Q: What does SCAN give for GaInLi2S4 (I-4, #82) (remark: doubtful: it includes the strain energy of another functional's geometry)?
A: The formation energy is -1.2 eV/atom.

Task: estimate the revTPSS result for Ga2Ir (Fm-3m, #225).
Answer: formation energy -0.3 eV/atom

Q: What does HSE06 give for HfRh (Pmma, #51)?
A: The formation energy is -1.0 eV/atom.
In the lab, HfRh (Pm-3m) shows a formation enthalpy of -192 kJ/mol (give or take 0.023).

Q: What does PBEsol give for C5Si3 (Cm, #8)?
A: The formation energy is 0.1 eV/atom.

Q: What does HSE06 give for InOSr3 (Pm-3m, #221)?
A: The formation energy is -1.4 eV/atom.

Task: estimate the PET-OMat-S (machine-learned potential) result for HgS4Se4Zn7 (P3m1, #156).
Answer: formation energy -0.7 eV/atom

Task: estimate the vdW-DF2 result for Cu3PdPt2 (P4/mmm, #123) (remark: doubtful: it includes the strain energy of another functional's geometry).
Answer: formation energy 0.0 eV/atom

Task: estimate the rVV10 result for Hf3SSeTe4 (P3m1).
Answer: formation energy -1.0 eV/atom

Q: What does r2SCAN give for Ir3PtSn8 (Pm-3m)?
A: The formation energy is -0.4 eV/atom.

Q: What does LDA give for Ag2NaO6Pd3 (P2/m, #10)?
A: The formation energy is -0.8 eV/atom.

Task: estimate the PET-OMat-S (machine-learned potential) result for Ta8Au (I4/mmm).
Answer: formation energy 0.0 eV/atom

Q: What does PBEsol give for Eu2GeMg2Si (Pmc21, #26)?
A: The formation energy is -0.6 eV/atom.

Task: estimate the r2SCAN result for ordered Sr1.5Ca0.5Li (P4/mmm, #123).
Answer: formation energy 0.0 eV/atom

Q: What does HSE06 give for LaYPS (R3m) (remark: doubtful: it includes the strain energy of another functional's geometry)?
A: The formation energy is -2.1 eV/atom.

Q: What does PBEsol give for Ti2HfNi (P4/mmm)?
A: The formation energy is -0.2 eV/atom.

Task: estimate the LDA result for Mg3Ni2Rh (P4/mmm, #123).
Answer: formation energy -0.3 eV/atom

Task: estimate the r2SCAN result for As2Zn (I4122, #98).
Answer: formation energy -0.1 eV/atom
In experiments on As2Zn (P21/c), the formation enthalpy is -73.61 kJ/mol (emf of a molten-salt cell).

Q: What does r2SCAN+rVV10 give for InTeZn5 (P4/mmm, #123)?
A: The formation energy is 0.1 eV/atom.

Task: estimate the LDA result for ScPdGa5 (P4/mmm).
Answer: formation energy -0.5 eV/atom

Task: estimate the TPSS result for AlNiRuTi (P4mm, #99).
Answer: formation energy -0.7 eV/atom

Task: estimate the optB86b-vdW result for HgSn2Se2Te (P3m1) (remark: doubtful: it includes the strain energy of another functional's geometry).
Answer: formation energy -0.3 eV/atom

Q: What does PBEsol+D3(BJ) give for Cl6CsLi4Rb (C2/m, #12) (remark: doubtful: it includes the strain energy of another functional's geometry)?
A: The formation energy is -2.0 eV/atom.

Q: What does HSE06 give for HfN4TaZr2 (P2/m, #10)?
A: The formation energy is -1.6 eV/atom.

Q: What does PET-OMat-S+D3(BJ) (machine-learned potential) give for MgZn2Te3 (Cmc21)?
A: The formation energy is -0.5 eV/atom.